cubic barium tin oxide (space group Pm-3m, #221), at 2 GPa by r²SCAN → volume per atom 14 Å^3/atom [lab value: BaSnO3 (Pm-3m) at ambient pressure: volume = 13.87 Å³/atom (diffraction)]
W5S8 (space group C2/m, #12) by PET-MAD-S 1.6 (machine-learned potential) → volume per atom 17 Å^3/atom
AlCr4Mn (space group F-43m, #216) by r²SCAN → volume per atom 12 Å^3/atom
ZnCu2SiTe3S (space group Pc) by r²SCAN → volume per atom 24 Å^3/atom
Fe12Pt3Co (space group P4/mmm, #123) by EAM (force field) (remark: doubtful: it relaxed to a cell whose proportions differ from the given one's by over 8%) → volume per atom 12 Å^3/atom
Cu4CoTi (space group F-43m, #216) by PBEsol → volume per atom 12 Å^3/atom
MnNa2F6 (space group P-31m, #162), spins ferromagnetic by HSE06 → volume per atom 13 Å^3/atom
UK2Br6 (space group Fm-3m, #225) by PET-OMat-S (machine-learned potential) → volume per atom 38 Å^3/atom
Lu2SSe2 (space group Immm, #71), +1% uniaxial strain along [001] by SevenNet-0 (machine-learned potential) → volume per atom 26 Å^3/atom
Ca4NiO6 (space group R-3c) by PBEsol → volume per atom 12 Å^3/atom
GaIn2Sb3 (space group C2/m, #12), Immm order by PET-MAD-S 1.6 (machine-learned potential) (remark: doubtful) → volume per atom 27 Å^3/atom
gamma′-tetracobalt nitride, at 8 GPa by PBEsol → volume per atom 10 Å^3/atom
SnSc2MgO6 (space group P-6m2, #187) by MACE-MPA-0 (machine-learned potential) → volume per atom 12 Å^3/atom
C5H3ClN2O2 (space group P1, #1) by rVV10 → volume per atom 11 Å^3/atom [lab value: volume = 11.50 Å³/atom (100 K, diffraction)]
Fe5Ir (space group Cmmm), at 7.5 GPa by PBEsol → volume per atom 11 Å^3/atom
Zn7Ta (space group Fm-3m, #225) by r²SCAN → volume per atom 15 Å^3/atom